DFT results

* tetragonal LaNiGeSi$_2$ (I4mm, No. 107): r2SCAN meta-GGA unscreened Drude plasma energy 4.40 eV, lowest bare plasma energy over all polarisations 2.34 eV, position of the lowest plasmon resonance 15.80 eV, α$_s$ (opaque sample) 41 %, T$_{vis}$ of a 10 nm film 18 %, spectral width of the indefinite-permittivity range 0.00 eV
* La2Au4ZnSn (P-3m1): r2SCAN meta-GGA R at λ = 450 nm 45 %, R at λ = 550 nm 53 %, R at λ = 633 nm 52 %, R at λ = 650 nm 53 %
* hexagonal Zr$_3$Ni$_2$RhGa$_3$ (P$\bar{6}$2m, No. 189): r2SCAN meta-GGA V$_{zz}$ at the Zr nucleus -1.48 ×10²¹ V/m², EFG asymmetry (Zr) 0.19, Zr NQCC (absolute value) 6.31 MHz, highest ν$_{NQR}$(Zr) 1.88 MHz, V$_{zz}$ at the Ni nucleus 6.36 ×10²¹ V/m², EFG asymmetry (Ni) 0.00
* Pd5Pt2Cu (Immm): r2SCAN meta-GGA magnetic moment per atom 0.00 μ_B/atom
* monoclinic C$_4$H$_9$CuNO$_3$ (P2$_1$/c, No. 14): r2SCAN+rVV10 mean Bader basin volume V$_{Bader}$ of N 11.8 Å^3, mean Bader basin volume V$_{Bader}$ of H 5.6 Å^3, mean Bader basin volume V$_{Bader}$ of Cu 10.8 Å^3, mean Bader basin volume V$_{Bader}$ of C 7.2 Å^3, mean Bader basin volume V$_{Bader}$ of O 14.9 Å^3
* rhombohedral C$_{12}$H$_{36}$I$_4$O$_6$S$_6$Zn (R$\bar{3}$, No. 148): r2SCAN+rVV10 ⟨q$_{Bader}$⟩(Zn) 1.45 e, ⟨q$_{Bader}$⟩(H) 0.08 e, ⟨q$_{Bader}$⟩(C) -0.22 e, ⟨q$_{Bader}$⟩(O) -1.33 e, ⟨q$_{Bader}$⟩(S) 1.27 e, ⟨q$_{Bader}$⟩(I) -0.37 e
* orthorhombic BaSr$_2$Te$_3$ (Immm, No. 71): r2SCAN+rVV10 closest Sr–Te contact distance 3.33 angstrom, closest Ba–Te contact distance 3.40 angstrom
* triclinic BaSbF$_7$ (P$\bar{1}$, No. 2): r2SCAN meta-GGA m*$_h$,a 1.1 m0
* cubic Ca$_8$Rh (Fm$\bar{3}$m, No. 225): r2SCAN meta-GGA site-projected magnetic moment of Rh 0.05 μB
* tetragonal TiRhPdIn (I$\bar{4}$m2, No. 119): r2SCAN meta-GGA resistivity × MFP, worst axis 68.2 ×10⁻¹⁶ Ω m²
* monoclinic WTeO$_6$ (P2$_1$/c, No. 14): r2SCAN shifted to the HSE06 gap lowest photon energy with direct absorption coefficient α$_{dir}$ ≥ 1 μm⁻¹ 3.88 eV, computed absorption onset energy minus bandgap 0.54 eV, lowest photon energy with direct absorption coefficient α$_{dir}$ ≥ 10 μm⁻¹ 4.22 eV, direct-transition absorption coefficient α(589 nm) 0.00 per μm, ideal PCE at 0.5 μm absorber thickness (direct transitions only) 0.1 %
* stannite-type Ag$_2$FeSnS$_4$: r2SCAN meta-GGA ⟨q$_{Bader}$⟩(Ag) 0.44 e, ⟨q$_{Bader}$⟩(Fe) 1.09 e, ⟨q$_{Bader}$⟩(Sn) 1.53 e, ⟨q$_{Bader}$⟩(S) -0.88 e
* RbAg2AuSe2 (Pnnm): r2SCAN+rVV10 electron occupation of the 4p subshell per selenium atom 4.9, centroid of the occupied Se 4p PDOS (E$_{VBM}$ = 0) -2.94 eV
* cubic KSrPd$_4$ (F$\bar{4}$3m, No. 216): r2SCAN meta-GGA ΔH$_f$ -0.40 eV/atom
* monoclinic RbCaTiCl$_6$ (C2/c, No. 15): HSE06 hybrid DFT computed direct band gap 2.81 eV
* FePd8Ag2 (C2/m): r2SCAN meta-GGA mean Bader basin volume V$_{Bader}$ of Fe 10.7 Å^3, mean Bader basin volume V$_{Bader}$ of Pd 15.7 Å^3, mean Bader basin volume V$_{Bader}$ of Ag 15.2 Å^3
* tetragonal Nb$_2$NiRuSn$_2$ (I$\bar{4}$2d, No. 122): r2SCAN meta-GGA V$_{zz}$ at the Sn nucleus 2.93 ×10²¹ V/m², EFG asymmetry (Sn) 0.98
* Co6IrPt (P-6m2): r2SCAN meta-GGA ΔH$_f$ -0.04 eV/atom
* ZnGaAlTe4 (I-4): r2SCAN shifted to the HSE06 gap + spin-orbit coupling computed absorption onset energy minus bandgap 0.37 eV, lowest photon energy with direct absorption coefficient α$_{dir}$ ≥ 10 μm⁻¹ 2.61 eV, direct-transition absorption coefficient α(589 nm) 2.0 per μm, ideal PCE at 0.5 μm absorber thickness (direct transitions only) 19.2 %
* rhombohedral Sc$_4$RhCu$_2$In (R$\bar{3}$m, No. 166): r2SCAN meta-GGA K$_0$ 98 GPa
* cubic magnesium thioaluminate (Fd$\bar{3}$m, No. 227): r2SCAN meta-GGA mean Bader basin volume V$_{Bader}$ of Mg 6.3 Å^3, mean Bader basin volume V$_{Bader}$ of Al 4.7 Å^3, mean Bader basin volume V$_{Bader}$ of S 29.1 Å^3
* G-type cerium disilicate: r2SCAN+U V/N 14.1 Å^3/atom; vs experiment: volume = 14.09 Å³/atom (298 K, diffraction)
* monoclinic Y$_4$RhTe$_2$Se (P2/m, No. 10): r2SCAN+rVV10 plasma frequency 2.71 eV, rms Fermi velocity ⟨v_F²⟩^(1/2) 3.52 ×10⁵ m/s, product of electrical resistivity ρ and carrier mean free path λ 24.8 ×10⁻¹⁶ Ω m², ħω_p,min 2.42 eV, maximum Drude plasma frequency 2.86 eV, resistivity × MFP along the best axis 22.5 ×10⁻¹⁶ Ω m²
* cubic CsNa$_4$Hg$_3$F$_{12}$ (Im$\bar{3}$, No. 204): r2SCAN meta-GGA site-projected magnetic moment of Hg 0.11 μB, site-projected magnetic moment of F 0.06 μB
* orthorhombic Ca$_2$AgGa (Amm2, No. 38): r2SCAN meta-GGA resistivity × MFP, worst axis 20.1 ×10⁻¹⁶ Ω m²
* tetragonal Ca$_3$Mg (P4/mmm, No. 123): r2SCAN meta-GGA elastic stiffness C11 34.5 GPa, elastic stiffness C12 10.1 GPa, elastic stiffness C13 19.4 GPa, elastic stiffness C33 24.3 GPa, elastic stiffness C44 21.2 GPa, elastic stiffness C66 15.4 GPa
* cubic YMgCo$_4$ (F$\bar{4}$3m, No. 216): r2SCAN meta-GGA density 6.70 g/cm³
* tetragonal Fr$_3$Ca$_2$Cl$_7$ (I4/mmm, No. 139): r2SCAN+rVV10 E above hull 3 meV/atom, density 4.07 g/cm³, formation enthalpy with spin-orbit coupling -2.601 eV/atom
* rhombohedral YPd$_4$CuIn$_2$ (R$\bar{3}$m, No. 166): r2SCAN meta-GGA interband imaginary permittivity ε″ at 0.5 eV 52, interband imaginary permittivity ε″ at 0.75 eV 30, interband imaginary permittivity ε″ at 1 eV 22, interband imaginary permittivity ε″ at 1.25 eV 19, interband imaginary permittivity ε″ at 1.5 eV 16, interband imaginary permittivity ε″ at 2 eV 11
* monoclinic NbNi$_2$Pt$_6$ (C2/m, No. 12): r2SCAN meta-GGA closest Nb–Pt contact distance 2.65 angstrom, closest Ni–Pt contact distance 2.66 angstrom, shortest Pt–Pt distance 2.66 angstrom
* monoclinic AgNpBr$_6$ (C2/m, No. 12): r2SCAN+rVV10 ⟨q$_{Bader}$⟩(Ag) 0.65 e, ⟨q$_{Bader}$⟩(Np) 2.12 e, ⟨q$_{Bader}$⟩(Br) -0.46 e
* monoclinic KAgMoBr$_6$ (C2/c, No. 15): HSE06 hybrid DFT largest unsigned sphere-projected magnetic moment among molybdenum sites 2.12 μB, largest unsigned sphere-projected magnetic moment among silver sites 0.29 μB, largest unsigned sphere-projected magnetic moment among bromine sites 0.12 μB